Computed values

At the PBE level, the (001) face of BN2Sc in #12 (9.8 Å film) shows a surface energy σ of 0.46 J/m².
According to optB88-vdW, a neutral Al self-interstitial in AlAsInP in #6 (24-atom cell, from the pure elements) (remark: doubtful: it includes the strain energy of another functional's geometry) has an E_f of 3.24 eV.
According to PBEsol, GeO16Si6Sn in #5 has a crystallographic density D_x of 2.766 g/cm³, a ⟨d_NN⟩ of 1.642 Å, a lattice parameter a of 15.96 Å, a cell length b of 7.187 Å, a c-axis length of 7.204 Å and a β (conventional cell) of 116.5 deg.
According to RPBE+D3, ordered CdBr1.5Cl0.5 in #42 has an electron band mass of 0.33 mₑ.
According to PBEsol, the (11-20) face of ordered Mg0.5Zn0.5O in #156 (9.8 Å film) has a surface energy σ of 1.23 J/m².
According to PBE, the (110) surface of MoGeSi in I4mm (11.6 Å film) has a surface energy σ of 1.91 J/m².
According to HSE06, Te substituting for S in a sheet of GeS (1 in 16) has a VBM depth below vacuum of 4.72 eV.
According to PBE+D3, the (0001) face of beta-silicon nitride in #176 (5.8 Å film) has an electron affinity χ of 3.62 eV. Measurements on Si3N4 (amorphous) find an electron affinity of 2 eV.
According to LDA, a Sb-on-Se substitution (site 2 of 3) in SSeTi in #156 (8.33% Sb) has a DOS within ~0.4 eV of E_F of 0.349 states/eV per atom.
At the PBE level, CGeSi10 in #8 (remark: doubtful: the cell and its end members may not have kept one structure) shows a mixing energy relative to GeSi5 and CSi5 in the C2/m structure of -76.38 meV atom⁻¹.
According to r2SCAN+D3(BJ)-ATM, the (010) face of AlGa4InN6 in #8 (14.7 Å film) has a calculated minimum direct band gap of 2.123 eV.
According to PBEsol, PbSn in Pmma has a formation enthalpy of 0.18 eV/atom.
At the PBEsol level, the (11-20) surface of CuInO2 in P3m1 (3.4 Å film) shows a calculated E_g of 0.84 eV.
At the PBE+D3(BJ) level, a P-on-S substitution (site 4 of 4) in Mo3NbS8 in #187 (4.17% P) (remark: doubtful) shows a DOS within ~0.4 eV of E_F of 0.269 states/eV per atom.
At the r²SCAN level, the (11-20) face of CaCN2 (calcium cyanamide) in #166 (3.7 Å film) shows a VBM depth below vacuum of 5.55 eV.
According to PBEsol, AsCaHg in #189 has an atomic volume of 23.6 Å³ per atom.
According to PBE+D3, the (110) face of zinc blende ZnTe (13.1 Å film) has a VBM depth below vacuum of 5.15 eV. Experiment gives it an ionisation energy of 5.76 eV ((110) face).
At the HSE06@PBE level, a neutral vacant Si site (site 4 of 5) in ordered Ge0.375Si0.625 in #156 (32-atom cell) shows a calculated maximum bandgap in the neighbourhood of the Fermi energy of 1.037 eV and a calculated electronic gap between occupied and empty levels of 1.037 eV.
According to PBE+D3, an In-on-Sn substitution in ordered Sn0.5Si0.5O2 in #65 (1 in 4) (remark: doubtful: it includes the strain energy of another functional's geometry) has a substitutional energy of 1.96 eV.
According to PBE, the (010) surface of YScInN3 in Imm2 (4.7 Å film) has a surface energy σ of 0.83 J/m².
According to PBE, a neutral vacant F site (next to 1 Mg and 2 Ni) in F4MgNi in #65 (24-atom cell, from the pure elements) has an E_f of 4.29 eV.
According to PBEsol, MgO2Sn in #11 has a min. internuclear distance of 1.993 Å.
According to PW91, Ge2Si6Ta2VW in #107 has a DOS within ~0.4 eV of E_F of 0.293 states/eV per atom.
At the PW91 level, the (001) face of B1 zirconium nitride (6.8 Å film) shows a work function φ of 2.21 eV. In the lab, ZrN (Fm-3m) shows a work function of 3.9 eV.